BaAg2 (Imma): calculated and measured properties

Volume: calculated: GGA-PBEsol 26.72 Å³/atom; LDA 25.42 Å³/atom; r²SCAN 28.45 Å³/atom | expt.: 27.99 Å³/atom (293 K, diffraction); 28.16 Å³/atom (diffraction)